{"formula": "B20 nickel monosilicide", "xc": "PET-OMat-S (machine-learned potential)", "volume per atom [Å³/atom]": 11.4, "experimental value": "NiSi (Pnma): volume = 12.09 Å³/atom (diffraction)"}
{"formula": "beta-lithium nitride", "xc": "HSE06@PBE", "calculated smallest direct gap [eV]": 3.334}
{"formula": "β-tin nitride", "xc": "DFT-PBEsol", "remark": "without LO-TO splitting", "top zone-centre optical mode [cm^-1]": 761}
{"formula": "NaLiTi4O8", "sg": "F-43m", "xc": "AM05", "calculated band gap E_g [eV]": 0.00}
{"formula": "fluorite CdF2", "sg": "Fm-3m", "case": "-4.5% uniaxial strain along [110], other dimensions held", "xc": "vdW-DF-C09", "strain energy [meV/atom]": 12.15, "uniaxial stress σ (positive in tension) [GPa]": -6.977}
{"formula": "Ag2Cd intermetallic", "sg": "No. 139", "xc": "DFT-PBEsol", "ρ [g/cm³]": 10.29, "unit-cell parameter a [Å]": 3.354, "unit-cell parameter c [Å]": 9.413, "avg. NN distance at the Ag site (10 neighbors) [Å]": 2.901}
{"formula": "CGe2Si", "sg": "No. 156", "case": "at p = 0.5 GPa", "xc": "rev-vdW-DF2", "unit-cell parameter a [Å]": 3.021, "unit-cell parameter c [Å]": 8.293, "ρ [g/cm³]": 4.697, "average nearest-neighbor distance [Å]": 2.061, "minimum first-shell coordination distance d_min of C [Å]": 1.849, "maximum first-shell bond length around carbon [Å]": 2.034}
{"formula": "vanadium molybdenum rhenium sulfide V2MoReS8", "case": "2D slab, uniaxially strained in-plane by +4.5%, normal to a shortest lattice vector", "xc": "DFT-PBE", "workfunction [eV]": 5.80}
{"formula": "wurtzite CdS", "sg": "P63mc", "xc": "mBJ", "CBM effective mass [m0]": 0.25, "experimental value": "electron mass = 0.21 m_e (hexagonal)"}
{"formula": "ZrGeSi2O8", "sg": "C2/m", "case": "+2.4% biaxial strain in the (001) plane, other dimensions held", "xc": "HSE06@PBE", "calculated band gap E_g [eV]": 4.63}
{"formula": "barium titanate (BaTiO3)", "sg": "No. 87", "case": "(001) biaxial strain, ε = +1%", "xc": "DFT (r2SCAN)", "unit-cell parameter a [Å]": 12.73, "unit-cell parameter c [Å]": 3.819, "ρ [g/cm³]": 5.008, "average nearest-neighbor distance [Å]": 1.979, "minimum first-shell coordination distance d_min of O [Å]": 1.808, "maximum first-shell bond length around oxygen [Å]": 1.976, "experimental value": "unstrained BaTiO3 (P4mm): density = 6.02 g/cm³ (300 K)"}
{"formula": "Cd3Se2Te4Zn3", "sg": "No. 156", "case": "+3% [1-100] uniaxial strain", "xc": "HSE06@PBE", "calculated band gap E_g [eV]": 0.77}